GGA-PBE run on β-brass (CuZn), (110) surface plane, t_film = 6.3 Å finished: surface energy σ = 1.06 J m-2
PET-OMAD-S (machine-learned potential) run on TiS₂ (space group P3̄m1, No. 164), two-dimensional crystal, 1 ML (remark: doubtful: it includes the strain energy of another functional's geometry) finished: E_form = -1.34 eV/atom
PBE+D3(BJ) run on GaAl₂PAs₂ (space group P3m1, No. 156), (112̄0) surface plane, t_film = 5.9 Å finished: conduction band minimum below the vacuum level = 5.01 eV
rev-vdW-DF2 run on ScGe₂SbS₅ (space group P3m1, No. 156), two-dimensional crystal, 1 ML finished: energy of cleavage = 0.37 J m-2
GGA-PBE run on KS (space group P6̄2m, No. 189), Br dopant on a S site (BrS) (site 2 of 2), with 16.7% bromine finished: theoretical E_gap (HOMO-LUMO) = 0.000 eV, theoretical largest gap near E_F = 0.376 eV
SevenNet-l3i5 (machine-learned potential) run on melonite (NiTe₂), neutral vacant Ni site (VNi), supercell of 27 atoms, under nickel-rich conditions (remark: doubtful: it includes the strain energy of another functional's geometry) finished: formation energy = 0.78 eV
SevenNet-l3i5 (machine-learned potential) run on Pt₂Se₃S, two-dimensional crystal (remark: doubtful: the cell and its end members may not have kept one structure) finished: mixing energy relative to isostructural PtS₂ and PtSe₂ sheets = 2.099 meV/atom
GGA-PBEsol run on HfZrO₄ (space group P2₁/m, No. 11) (remark: doubtful: it includes the strain energy of another functional's geometry) finished: E_form = -3.58 eV/atom
HSE run on AlB₅N₆ (space group Cm, No. 8) finished: theoretical largest gap near E_F = 3.738 eV, theoretical E_gap (HOMO-LUMO) = 3.738 eV
vdW-DF-C09 run on Rh (space group Fm-3m), (111) surface, 6.6 Å film finished: theoretical energy band gap = 0.00 eV [expt.: bulk Rh (Fm-3m): band gap 0 eV (a metal, no gap)]
GGA-PBE run on GeSiO₄ (space group C222₁, No. 20), neutral F in an interstitial position (Fᵢ), 24 atoms per supercell finished: maximum host-atom displacement = 0.481 Å
DFT-LDA run on L21 Ni₂MnSn, (110) surface plane, t_film = 6.3 Å (remark: doubtful: it includes the strain energy of another functional's geometry) finished: surface energy σ = 1.66 J m-2
r²SCAN+rVV10 run on Na2Ti2Sb2O (space group I4/mmm), Mg substituting for Na, 1 in 10 finished: DOS near E_F (about ±0.4 eV) = 0.441 states/eV per atom
rev-vdW-DF2 run on W₂SSeTe₂ (space group P3m1, No. 156), neutral vacant Se site (VSe), 24 atoms per supercell finished: theoretical largest gap near E_F = 0.337 eV, theoretical E_gap (HOMO-LUMO) = 0.337 eV
GGA-PBEsol run on MnFeNi (space group P3m1, No. 156) finished: DOS near E_F (about ±0.2 eV) = 1.292 states/eV per atom, Fermi-surface average of v_F = 2.784 10⁵ m/s
rev-vdW-DF2 run on CrPCl (space group P3m1, No. 156), two-dimensional crystal, 1 ML (remark: doubtful) finished: conduction band minimum below the vacuum level = 5.70 eV